First-principles data

cubic BaSnO3 (Pm-3m), temperature: 300, grain: 20 by Boltzmann equation in the hybrid HSE06 → average κ$_{L}$ at 300 K (HSE06, BTE) 8.19 W m⁻¹ K⁻¹, lattice contribution to the thermal conductivity at 300 K, minimized over direction (Boltzmann equation, HSE06 hybrid functional) 8.19 W m⁻¹ K⁻¹, ratio of maximum to minimum directional lattice thermal conductivity at 300 K from the Boltzmann transport equation with HSE06 1.00, average phonon linewidth-to-frequency ratio at 300 K from the Boltzmann transport equation with HSE06 2.39 %, fractional contribution of the wave-like channel to κ$_{ph}$ at T = 300 K (BTE, HSE06 force constants) 3.64 %, isotropically averaged κ$_{ph}$ for 20 nm grains at 300 K at the HSE06 level 4.4 W m⁻¹ K⁻¹ [experimental value: thermal conductivity 13.2 W/(m K) (single crystal, 300 K, 3-omega)]
iridium ditelluride (P$\bar{3}$m1) by vdW-DF-cx → heat of formation -0.23 eV/atom
kutnohorite CaMnC$_{2}$O$_{6}$ by r2SCAN+U → maximum magnetic moment on an individual atom 4.30 Bohr magnetons, saturation magnetisation μ_0M_s 0.00 T, FM stabilisation energy against the most favourable competing order -2 meV per magnetic atom
Ti$_{3}$Sr$_{3}$O$_{8}$ (Pmmm), double counting: following, bands: r2scan, kelvin: 600, wavelength: 633 by r2SCAN+DMFT at 600 K with no U on the anions, paramagnetic, from the conductivity under 0.5 eV → ħω_p (DMFT, σ(ω) integrated from 0 to 0.5 eV) 2.52 eV
zirconium molybdate (C2/m) by rev-vdW-DF2 → heat of formation -2.47 eV/atom
CaCuGe3 (P2/m) by DFT (r2SCAN) → density ρ 5.55 g/cm³, decomposition energy (negative if stable) 61 meV atom⁻¹, cohesive energy E$_{c}$ 3.84 eV/atom, DOS at the Fermi level 0.27 per eV per atom
RhPdBeAl5 (P-6m2) by DFT (r2SCAN) → atomic volume 14.7 Å³ per atom
tungsten disulfide (P6$_{3}$/mmc), temperature: 300 by r2SCAN+rVV10 → κ$_{L}$ along the highest-κ direction at 300 K (r2SCAN, BTE) 202.37 W m⁻¹ K⁻¹, r2SCAN-BTE orientationally averaged lattice thermal conductivity at 300 K in the isotopically pure limit 186.57 W m⁻¹ K⁻¹, 4ph scattering rate Γ$_{4ph}$ normalised by the total rate for heat-carrying modes at 300 K (BTE with r2SCAN force constants) 4.4 %, MFP below which phonons contribute 50% of κ$_{lat}$ at 300 K (r²SCAN, BTE) 371.7 nm, lattice thermal conductivity κ$_{a}$ at 300 K from r2SCAN BTE calculations 202.37 W m⁻¹ K⁻¹, r2SCAN lattice thermal conductivity κ$_{L}$ in the b direction at 300 K from the phonon Boltzmann equation 202.37 W m⁻¹ K⁻¹ [experimental value: thermal conductivity 124 W/(m K) (in the basal plane, 295 K)]
InLi$_{2}$Sb (331) surface (Fm$\bar{3}$m) by r2SCAN+rVV10 (remark: perhaps lowered by a distortion) → surface energy per unit area 0.46 J m⁻²
KSe3 (C2/m) by DFT (r2SCAN) → shear modulus of elasticity 7 GPa, Young's modulus 18 GPa
MoLa$_{3}$O$_{6}$ (R$\bar{3}$) by r2SCAN+U → calculated smallest valence-to-conduction band separation at the same k-point 2.96 eV
GeSeS (I2$_{1}$2$_{1}$2$_{1}$) by DFT (r2SCAN) → B$_{0}$ 22 GPa